At the SevenNet-0+D3(BJ) (machine-learned potential) level, 4H-silicon carbide [P63mc, #186] ([11-20], [1-100] shear strain component = +1.2%) shows an energy relative to the unstrained cell of 0.559 meV/atom and a shear stress of 1.450 GPa.
At the LDA level, scotlandite (lead(II) sulfite) shows a theoretical band gap of 3.36 eV.
At the SevenNet-0 (machine-learned potential) level, CuBe3O4 [Amm2, #38] shows a formation energy of -2.10 eV per atom.
According to PBEsol, TaBiPb2O6 [Pmna, #53] has a density of 9.944 g/cm³, a mean distance to the nearest neighbour of 2.151 Å, a lattice constant a of 5.871 Å, a lattice constant b of 8.701 Å, a lattice constant c of 5.886 Å and a mean distance from the Pb site to its 6 nearest neighbours of 2.631 Å.
According to PBE, a freestanding sheet of GaP (gallium(III) phosphide) (remark: without LO-TO splitting) has a highest zone-center phonon of 428 cm⁻¹.
At the PBEsol level, rutile iridium dioxide (ε_[110] = -3%, uniaxial) shows a volume of 10.3 Å³ per atom. Experiment gives unstrained IrO2 (P42/mnm) a volume of 10.68 Å³/atom (diffraction).
At the PBEsol level, anatase (titania) (-1% equibiaxial strain in (001)) shows a strain normal to the (001) plane of 1.610 %.
At the PBEsol level, ordered Hf0.5Ti1.5NbN3 [P3m1, #156] (2 GPa) shows a density of states within about 0.4 eV of the Fermi level of 0.414 states/eV per atom.
At the SevenNet-l3i5 (machine-learned potential) level, tetragonal Ruddlesden-Popper Hf2Sr3O7 [I4/mmm, #139] (uniaxial [110] strain of +2%, laterally clamped) shows an energy relative to the unstrained cell of 4.267 meV/atom and a uniaxial stress, positive in tension of 4.494 GPa.
At the LDA level, cinnabar (mercuric sulfide) shows a volume of 21.9 Å³ per atom. When it is measured, the volume is 23.55 Å³/atom (diffraction).
At the revPBE+D3(BJ) level, Al6P5As [P3m1] shows a theoretical smallest direct gap of 2.319 eV.
According to PBE0, TiF2Cl2 [Cmmm, #65] (under biaxial strain of +1% in the (010) plane, other dimensions fixed) has a theoretical smallest direct gap of 3.437 eV.
At the r2SCAN+rVV10 level, Mo3TaS7Te [Cm, #8] (-0.5% equibiaxial strain in (100)) shows a density of states within about 0.4 eV of the Fermi level of 0.238 states/eV per atom.
At the PBEsol level, ordered K1.5Rb1.5Bi [P-6m2, #187] shows a density of states within about 0.2 eV of the Fermi level of 0.060 states/eV per atom.
According to PBEsol, TaNi3 [Pmmn] has a formation energy of -0.38 eV per atom.
At the PBE+U level, NaNiO2 (sodium nickelate) [P-1, #2] (at the lattice parameters of NaMnO2) shows a magnetic moment of 0.00 μB per atom.
According to PBEsol, C3Si [P-4m2] has a lowest optical phonon at the zone centre (negative if imaginary) of 469.9 cm⁻¹ and a mean electronic relative permittivity of 7.202.
According to r2SCAN+rVV10, AlBN2 [Pmm2, #25] (4.5 GPa) has an electron effective mass of 0.64 electron masses.
According to PBE+U, glaserite-type V2LuK3O8 has a volume of 16.7 Å³ per atom. In experiments on V2LuK3O8 (P-3m1), the volume is 16.07 Å³/atom (293 K, diffraction).
At the TPSS level, InAuSeTe [P3m1, #156] (6 GPa) shows a volume of 28.0 Å³ per atom.
At the LDA level, NbMoIrAg [Pmm2] shows a density of states within about 0.2 eV of the Fermi level of 0.764 states/eV per atom.
At the PBEsol level, GaFe3Ti2 [P63/mmc, #194] shows a magnetic moment of 0.54 μB per atom.
At the HSE06@PBE level, orthorhombic zinc silicon nitride (15 GPa) shows a theoretical band gap of 5.45 eV.
At the MACE-MPA-0 (machine-learned potential) level, ordered Mg0.5Zn0.5Se0.25Te0.75 [Fmm2, #42] (ε_[100] = -1.5%, uniaxial) shows a volume of 30.1 Å³ per atom.
At the PBEsol level, GeZr2TiO8 [I-4] (on the lattice of HfZr2TiO8) shows a theoretical smallest direct gap of 3.215 eV.
According to HSE03, ordered Sn0.5Ge0.5O2 [Cmmm, #65] (+1% equibiaxial strain in (001)) has a theoretical band gap of 2.50 eV.
According to optB88-vdW, a freestanding sheet of ordered In0.5Ga0.5Se (remark: doubtful) has an ionization energy of 6.27 eV.
According to PBEsol, ZrSnO3 [Pm-3m, #221] has a shear modulus (Hill average) of 77.08 GPa, a Young's modulus (Hill average) of 200.9 GPa, an elastic constant C11 of 328.7 GPa, an elastic constant C12 of 91.17 GPa and an elastic constant C44 of 57.31 GPa.
According to PBE, NiVSi [F-43m, #216] has a magnetic moment of 0.31 μB per atom.
At the PBE level, Pd2CaAs2 [I4/mmm, #139] (at the lattice parameters of LaPd2As2) shows a density of states within about 0.2 eV of the Fermi level of 0.413 states/eV per atom.
According to PBE+D3(BJ), ordered AlP0.5As0.5 [R3m, #160] has an elastic constant C13 of 40.09 GPa, an elastic constant C33 of 158.4 GPa and an elastic constant C44 of 39.67 GPa.
At the GFN1-xTB (tight binding) level, Ga3AlAs4 [Pmm2] (-2% biaxial strain in the (100) plane) (remark: without LO-TO splitting) shows a highest zone-center phonon of 342 cm⁻¹.